Calculated properties

r²SCANh predicts that PbS [Pm-3m] has a formation energy of -0.39 eV per atom. As measured, PbS (Fm-3m) has a formation enthalpy of -100.4 kJ/mol, or -0.5203 eV/atom (298 K). r²SCAN+rVV10 predicts that LiAl(BH4)4 [P-4] has a formation energy of -0.18 eV per atom. r²SCAN+U gives K3Fe5O10 [Cm] (remark: the magnetic order is undecided) a largest atomic moment of 3.94 μB, a magnetisation of 0.14 T and a lead of parallel spins over the best other order of -13 meV per magnetic atom. HSE gives La2PdPtBi2 [R3m] a theoretical least direct gap of 0.21 eV, a density of 10.05 g/cm³ and an energy above competing phases of 0 meV/atom. r²SCAN predicts that LaAuSn [Pnma] has a volume of 25.9 Å³ per atom. r²SCAN predicts that NaYbO2 [R-3m] (remark: the magnetic order is undecided) has a magnetic moment of 0.25 μB per atom. When it is measured, the saturation moment per atom is 0.34 μB (powder, in a saturating field, 0.47 K, high-field magnetization). r²SCAN gives Cs3AsF6 [C2/m] a magnetic moment of 0.00 μB per atom. GGA-PBE predicts that Ti6BiSb [P-4m2] has a bulk modulus of 112 GPa. r²SCAN+U gives RuVO5 [Cmcm] a magnetic moment of 0.00 μB per atom. r²SCAN+rVV10 gives ScO(NH2) [Pmmn] a formation energy of -1.79 eV per atom. r²SCAN gives Tb2RuS4 [Pbam] a density of 6.48 g/cm³ and an energy above competing phases of 162 meV/atom. PET-MAD, by heating in classical dynamics predicts that Ba2SrTeO6 [R-3] (temperature: 1600) has a temperature of its mean structure's first change of symmetry in dynamics under a universal potential of 250 K. DD-RSH-CAM predicts that Mg2SiS4 [I-42m] has a theoretical excess of the least direct gap over the band gap by DD-RSH-CAM of 0.29 eV. r²SCAN+D4 gives TeO2 [P-421m] a volume of 17.1 Å³ per atom. When TeO2 (P41212) is measured, the volume is 14.66 Å³/atom (diffraction). r²SCAN+rVV10 predicts that K2PaF7 [C2/c] has a bulk modulus of 46 GPa. r²SCAN+U gives FeTiO3 [Cc] a largest altermagnetic splitting of 0.07 eV, a mean altermagnetic splitting of 0.019 eV and a lead of the best altermagnetic order over the best other of 1.6 meV per magnetic atom. r²SCAN gives BiCuF6 [C2/m] a volume of 13.0 Å³ per atom. r²SCAN+U gives Ag2CuMnO4 [C2/m] a density of 6.83 g/cm³ and an energy above competing phases of -37 meV/atom. HSE predicts that KCrO2 [R-3m] has a magnetic moment of 0.00 μB per atom. r²SCAN gives ZrPSe [Immm] a density of 5.43 g/cm³, an energy above competing phases of 31 meV/atom, a cohesive energy of 5.17 eV/atom and a states at Fermi level of 0.17 per eV per atom. r²SCAN predicts that TiCoB [P-62m] has a magnetic moment of 0.00 μB per atom. r²SCAN+rVV10 with independent particles and HSE06's gap predicts that Ca3AlSb3 [Cmce] (gap: HSE06, wavelength: 589, thickness: 500) has a spread of the onset of absorption between polarisations of 0.20 eV, an absorption coefficient at 589 nm of 12.92 per μm, a limiting solar efficiency of a film 500 nm thick of 18.9 % and an electronic permittivity by independent particles of 9.97. r²SCAN gives Li2AlGe [F-43m] a formation energy of -0.12 eV per atom. r²SCAN+rVV10 gives CaBe(OH)4 [Fdd2] a magnetic moment of 0.00 μB per atom.